Computed values

With rVV10, we obtain for WMoSe2Te2 (#187) (under uniaxial strain of +2.25% in the [1-100] direction) a volume of 24.2 Å³ per atom.

With SevenNet-l3i5 (machine-learned potential), we obtain for LiGaVS4 (#74) a formation energy of -0.81 eV per atom.

With PBE, we obtain for TaNbCN (#174) a volume of 11.9 Å³ per atom.

Experimentally, unstrained CrNiAs (P-62m) has a volume of 13.09 Å³/atom (diffraction). Calculations on CrNiAs (#189) (-3.6% isotropic strain within the (0001) plane) with PBE yield a volume of 13.0 Å³ per atom.

As measured, CuS (P63/mmc) has a volume of 17.01 Å³/atom (diffraction). Calculations on CuS (copper(II) sulfide) (#59) with PBE+D3(BJ) yield a volume of 15.3 Å³ per atom.

Calculations on La2ScAlO6 (I4/m) (+2% uniaxial strain along [100], other dimensions held) with PBEsol yield a mean distance to the nearest neighbour of 2.038 Å, a shortest distance from O to its first shell of neighbours of 1.882 Å and a longest distance from O to its first shell of neighbours of 2.096 Å.

With r2SCAN, we obtain for In4Ga2As3Sb3 (#38) (3 GPa) a volume of 23.5 Å³ per atom.

Calculations on Li2TaNbO6 (#146) (6 GPa) with GLLB-SC (remark: doubtful) yield an electron effective mass of 1.45 electron masses.

When GaN (P63mc) is measured, a = 3.19 Å (300 K) and the density is 6.07 g/cm³ (hexagonal). Calculations on GaN (gallium nitride) with LDA yield a lattice constant a of 3.154 Å, a lattice constant c of 5.143 Å, a density of 6.274 g/cm³, a mean distance to the nearest neighbour of 1.929 Å and a shortest distance from Ga to another atom of 1.929 Å.

Calculations on HfTi2VSi4 (#47) with PET-OMat-S (machine-learned potential) yield a formation energy of -0.42 eV per atom.

With PBEsol, we obtain for CdZn2Te3 (#21) a computed band gap of 0.27 eV.

With PW91, we obtain for A15 Nb3Si (Pm-3n) a shear modulus (Hill average) of 79.20 GPa, a Young's modulus (Hill average) of 207.7 GPa, an elastic constant C11 of 324.4 GPa, an elastic constant C12 of 112.5 GPa, an elastic constant C44 of 65.09 GPa and a Poisson's ratio (Hill average) of 0.311.

Calculations on CrMnTe2 (#51) (relaxed from Pmma) with MACE-MPA-0 (machine-learned potential) (remark: doubtful: it relaxed to a cell whose proportions differ from the given one's by over 8%; without LO-TO splitting) yield a highest zone-center phonon of 196 cm⁻¹.

Calculations on Zr2CN (#166) (+0.75% isotropic strain within the (0001) plane) with PBE+SOC yield a density of states within about 0.2 eV of the Fermi level of 0.249 states/eV per atom and a mean Fermi velocity of 8.036 10⁵ m/s.

With SCAN, we obtain for YHfCoNi (#26) a density of states within about 0.2 eV of the Fermi level of 0.731 states/eV per atom.

With LDA, we obtain for Ag2CuSn (Pmm2) (+1% biaxial strain in the (001) plane) a volume of 16.4 Å³ per atom.

Calculations on HfMoSe4 (P2/m) (on the lattice of HfVSe4) with PBE+D3(BJ) (remark: doubtful: the cells may be in different spin or electronic states, so their differences needn't come from the stated change) yield a density of states within about 0.2 eV of the Fermi level of 0.606 states/eV per atom.

With PBE, we obtain for rhombohedral lanthanum aluminate (#167) (under uniaxial strain of +1.6% in the [1-100] direction) an energy relative to the unstrained cell of 2.409 meV/atom and a uniaxial stress, positive in tension of 4.501 GPa.

With PBE, we obtain for ordered Si0.5Ge0.5 (#8) a volume of 22.1 Å³ per atom.

With HSE06@PBE, we obtain for ordered Ge1.5Sn1.5N4 (#174) (10 GPa) a computed smallest direct gap of 2.133 eV.

Calculations on a sheet of W3S4Se2 with WC (remark: doubtful) yield an electron effective mass of 0.33 electron masses.

Calculations on a 2D sheet of MnBi2Se4 with PBE yield a magnetic moment of 0.71 μB per atom.

Measurements on NbN (P63/mmc) find a volume of 10.55 Å³/atom (diffraction). Calculations on delta′-NbN (P63/mmc) with PBEsol yield a volume of 10.6 Å³ per atom.

Calculations on GaBP2 (#160) with PW91 yield an elastic constant C13 of 43.23 GPa, an elastic constant C33 of 256.2 GPa, an elastic constant C44 of 65.95 GPa, a Poisson's ratio (Hill average) of 0.204, a Vickers hardness (empirical estimate) of 11.10 GPa and a longitudinal speed of sound in a polycrystal of 7.399 km/s.

Calculations on MgCo6Si6 (P6/mmm) with PBEsol yield a volume of 11.6 Å³ per atom.

Calculations on LaPd5 (P6/mmm) with PBE (remark: doubtful: it includes the strain energy of another functional's geometry) yield a formation energy of -0.53 eV per atom.

Experiment gives unstrained AgAlSe2 (I-42d) a volume of 23.83 Å³/atom (diffraction). With PBE, we obtain for chalcopyrite silver aluminum selenide (-1.5% isotropic strain within the (100) plane) a volume of 25.0 Å³ per atom.

With PBE0@PBE, we obtain for β-stannous fluoride a computed band gap of 4.79 eV.

With MS2, we obtain for VNbO4 (I41md) a magnetic moment of 0.33 μB per atom.

Calculations on Ta2Nb2CN3 (#8) with PBEsol yield a density of states within about 0.2 eV of the Fermi level of 0.349 states/eV per atom.

Calculations on HfZr2N3 (#10) (-0.75% isotropic strain within the (001) plane) with PBE yield a volume of 11.9 Å³ per atom.

Calculations on Cu5FeSe6 (P3m1) (+3% biaxial strain in the (0001) plane) with PBE yield a magnetic moment of 0.24 μB per atom.